Calculated properties

With PBE+D3, we obtain for demicheleite-(Cl) (BiSCl) in Pnma (at 6 GPa) a calculated band gap of 1.59 eV. In experiments on BiSCl (Pnma) at ambient pressure, the band gap is 1.9 eV (powder).